Simulation summary

At the Stillinger-Weber (force field) level, Zn₂Cd₈SeS₇Te₂ (C2) shows an average volume per atom of 25.7 Å³ per atom. At the LDA level, Ni₈Rh₄WNb₃ (I4/mmm) shows a D(E) averaged from about 0.4 eV below to about 0.4 eV above EF of 0.826 states/eV per atom. According to PBEsol+SOC, MnCu2Al Heusler alloy (Fm-3m) has a D(E) averaged from about 0.4 eV below to about 0.4 eV above EF of 0.382 states/eV per atom, a highest spin moment of any atom of 3.396 Bohr magnetons and a maximum absolute site-resolved orbital moment m_orb of 0.005 Bohr magnetons. When it is measured, the ordered moment is 3.7 μB (for Mn, 77 K, neutron diffraction). According to OFR2, InTi₅ (Cmmm) has a D(E) averaged from about 0.2 eV below to about 0.2 eV above EF of 1.341 states/eV per atom. According to r2SCAN, substitutional Si on the Bi site (SiBi) in rock-salt BiLu (Si doping level: 6.25%) has a D(E) averaged from about 0.4 eV below to about 0.4 eV above EF of 0.131 states/eV per atom. At the r2SCAN+rVV10 level, a 2D sheet of PbAt₂ (P6₃mc) (1 monolayer) shows a VBM depth below vacuum of 6.10 eV. At the r2SCAN level, Pd₃Ir₂ (R3̄m) shows a lattice parameter a of 2.744 Å and a c of 33.53 Å. At the LDA level, MnAsSe(001) surface (P2₁/c) (5.3 Å thick) (remark: doubtful: it includes the strain energy of another functional's geometry) shows an E_surf of 0.82 J m⁻². According to r2SCAN, substitutional Ga on the In site (GaIn) in InCu₂BaS₄ (I4̄2m) (site fraction 1/4) has a lattice parameter a of 6.504 Å, an average distance from the dopant site to its 4 nearest neighbors of 2.297 Å and a relative change in volume per atom of -1.303 %. According to r2SCAN+D3(BJ), C₂N₂H₅Cl (Cmc2₁) has a calculated Eg of 5.34 eV. According to r2SCAN, the (110) surface of MgAuIn (F-43m) (9.1 Å film) has an E_surf of 0.84 J m⁻². At the r2SCAN level, In substituting for Ta (11-fold site) in Ta5Si3 (Fmmm) (1 in 20) shows a ΔE_sub of 3.06 eV. At the optPBE-vdW level, a neutral C monovacancy (VC) (site 2 of 4) in WTa₆C₇ (P1̄) (42 atoms per supercell) shows a D(E) averaged from about 0.4 eV below to about 0.4 eV above EF of 0.342 states/eV per atom. According to LDA, substitutional Mg on the W site (MgW) in hexagonal WC (P6̄m2) (Mg doping level: 4.17%) has a D(E) averaged from about 0.4 eV below to about 0.4 eV above EF of 0.264 states/eV per atom. According to HISS, VTiO₄ (P2₁/m) has a highest spin moment of any atom of 0.797 Bohr magnetons. According to PBEsol, VLa₂MgO₆(112̄0) surface (R3̄) (8.3 Å thick) has a D(E) averaged from about 0.2 eV below to about 0.2 eV above EF of 0.336 states/eV per atom and a spin polarization near EF of 100 %. At the r2SCAN level, AuAsTe (Pnma) shows a D(E) averaged from about 0.4 eV below to about 0.4 eV above EF of 0.264 states/eV per atom. At the r2SCAN+D3(BJ) level, At₂Br (C2) shows an average electron effective mass of 0.67 m₀. At the r2SCAN+D3(BJ) level, substitutional S on the O site (SO) (next to 4 Lu) in pyrochlore Ir₂Lu₂O₇ (site fraction 1/28) shows a ΔE_sub of 5.49 eV. According to HSE06, CdBe2Se3 (Cc) has a directionally averaged hole effective mass (harmonic mean) of 0.435 m₀. According to MS2, a neutral Mg self-interstitial (Mgᵢ) in PbMg₂F₆ (P3̄1m) (supercell size: 27 atoms, reference: pure elements) (remark: doubtful: it includes the strain energy of another functional's geometry) has an E_f of 1.07 eV. According to PBEsol, Ir₂SbAsS₂ (P2₁) has an average electron effective mass of 0.57 m₀. At the PBEsol level, MnPd3PtZn3 (Pmmm) shows an average volume per atom of 13.9 Å³ per atom. At the r2SCAN level, substitutional Ge on the Si site (GeSi) (5-fold site) in AgAu₄Ba₂Si₃ (C222) (site fraction 1/9) shows a D(E) averaged from about 0.4 eV below to about 0.4 eV above EF of 0.369 states/eV per atom. According to PBEsol, Al₂CoRu₂ (I4/mmm) has a D(E) averaged from about 0.2 eV below to about 0.2 eV above EF of 0.849 states/eV per atom, a spin polarization near EF of -24.57 %, a shear modulus (VRH average) of 103.7 GPa, a VRH-averaged elastic modulus E of 265.3 GPa, a C11 of 277.3 GPa and a C12 of 183.7 GPa. At the r2SCAN+SOC level, the (11-20) surface of IrSb (P63/mmc) (10.0 Å film) shows an electron work function of 4.97 eV. At the PBEsol level, CuNi₃(112̄0) surface (R3̄m) (4.9 Å thick) shows an average nearest-neighbor distance of 2.382 Å, a z_max − z_min of the slab's atomic positions of 3.649 Å and a min. internuclear distance of 2.361 Å. According to PBEsol, neutral Cd on the S site (CdS) in CdYb₂S₄ (I4₁/amd) (28 atoms per supercell) (remark: doubtful: a label or description may not fit the structure that was computed) has a D(E) averaged from about 0.4 eV below to about 0.4 eV above EF of 4.061 states/eV per atom. At the SOGGA level, a neutral Sr self-interstitial (Srᵢ) in Ti₂Mg₂SrO₇ (Imm2) (supercell size: 24 atoms, reference: pure elements) (remark: doubtful: it includes the strain energy of another functional's geometry) shows an E_f of 3.54 eV. At the HSE06 level, Ti substituting for V in LiVN2 (I-42d) (1 in 10) (remark: doubtful: the k-mesh, or the interpolation on it, may be too coarse) shows a calculated widest gap in the density of states around EF of 2.113 eV and a calculated E_LUMO − E_HOMO of 0.000 eV. According to PBEsol, La₂Mg₂Sb₂N (I4/mmm) has a bulk modulus B0 of 65 GPa. According to LDA, In3Ga (Pm-3m) has a D(E) averaged from about 0.4 eV below to about 0.4 eV above EF of 0.475 states/eV per atom.